Computed values

HfGe2SiO8 (space group Pm), -1.6% biaxial strain in the (001) plane | DFT (LDA) | calculated lowest direct bandgap: 1.852 eV
LuNbSi2 (space group Pmc21) | PET-OMAD-S (machine-learned potential) | G_Hill: 84.70 GPa | Hill-averaged Young's modulus: 210.8 GPa
CaGa4O7 (space group C2/c), -2% biaxial strain in the (001) plane | DFT-PBE | longest Ca–X distance (X = first-shell neighbor): 2.356 Å | out-of-plane strain ε⊥ for the (001) orientation: 1.534 %
ordered Hg₀.₅Mg₀.₅S (space group P3m1) | PBE+D3(BJ) | enthalpy of formation: -0.8 eV/atom
vanadium iron boride V₃Fe₃B (space group Fd3̄m) | DFT-PBE | enthalpy of formation: -0.1 eV/atom
L12 FeNi₃ (space group Pm3̄m) | SevenNet-l3i5 (machine-learned potential) | enthalpy of formation: -0.1 eV/atom
Li-In-Pb compound Li₂InPb (space group P6₃/mmc) | DFT-PBEsol | DOS near EF (about ±0.2 eV): 0.431 states/eV per atom
ordered Ga₀.₅Al₀.₅As₀.₅Sb₀.₅ (space group R3m) | DFT (r2SCAN) (remark: doubtful) | electron effective mass m*: 0.22 m0
ordered Sc₀.₈In₀.₂N (space group Immm), (100)-plane biaxial strain: +0.75% | DFT-PBEsol | calculated lowest direct bandgap: 0.743 eV
ordered Ga₀.₅Al₀.₅P₀.₇₅As₀.₂₅ (space group Cm) | HSE06@PBE | calculated band gap Eg: 2.0 eV
Ru-Al compound RuAl₅ (space group Amm2) | DFT-PBEsol | DOS near EF (about ±0.2 eV): 0.377 states/eV per atom
Ni₄P₃S₅ (space group R3) | DFT-PBEsol | enthalpy of formation: -0.4 eV/atom
Zn₃S₂Te (space group P3m1) | DFT (LDA) | incompressibility: 80 GPa
ordered CsSn₀.₅Ge₀.₅Br₃ (space group P4/mmm), in the Cs₂SnGeI₆ lattice | PBEsol0 | calculated band gap Eg: 2.3 eV; vs observed: unstrained CsSn0.5Ge0.5Br3 (alloy, Pm-3m): band gap 1.9 eV (diffuse reflectance)
ordered Si₀.₆Ge₀.₄ (space group R3̄m) | rev-vdW-DF2 (remark: doubtful: it includes the strain energy of another functional's geometry) | enthalpy of formation: 0.5 eV/atom
lead titanium oxide Pb₂TiO₄ (space group I4/mmm) | PBEsol+U | calculated band gap Eg: 1.2 eV
MoPI (space group P-6m2), at 1.5 GPa | rev-vdW-DF2 | calculated band gap Eg: 0.0 eV
TaSbO₅ (space group I4mm), at a pressure of 4.5 GPa | PET-OMat-S (machine-learned potential) | average volume per atom: 18 A^3/atom
scheelite lanthanum niobate, (001)-plane biaxial strain: +1% | hybrid DFT (HSE06) | calculated lowest direct bandgap: 5.732 eV; vs observed: unstrained LaNbO4 (monoclinic fergusonite, C2/c): band gap 4.35 eV (powder, UV-vis diffuse reflectance)
Al₃As₂Sb (space group I4̄m2) | DFT-PBE | directionally averaged hole effective mass (harmonic mean): 0.212 m0
Ge2Ti2Te5 (space group P-3m1) | DFT-PBE (remark: doubtful: it includes the strain energy of another functional's geometry) | enthalpy of formation: -0.3 eV/atom
ordered GaP₀.₂As₀.₈ (space group I4̄), +1.5% biaxial strain in (001), no Poisson relaxation | PBE0 | calculated lowest direct bandgap: 1.616 eV; vs observed: unstrained GaP0.2As0.8 (alloy, F-43m): band gap 1.62 eV (300 K)
purple plague (AuAl₂), in the AuGa₂ lattice | r2SCAN+D3(BJ) | DOS near EF (about ±0.2 eV): 0.298 states/eV per atom | average band velocity magnitude at EF: 11.24 10⁵ m/s | G_Hill: 43.98 GPa | Hill-averaged Young's modulus: 115.1 GPa | stiffness matrix element C11: 141.1 GPa | stiffness matrix element C12: 79.69 GPa
SiC (silicon carbide) (space group P6₃/mmc) | DFT-PBEsol | enthalpy of formation: 0.4 eV/atom; vs observed: SiC (F-43m): formation enthalpy -73.1 kJ/mol (give or take 0.033, at 298 K)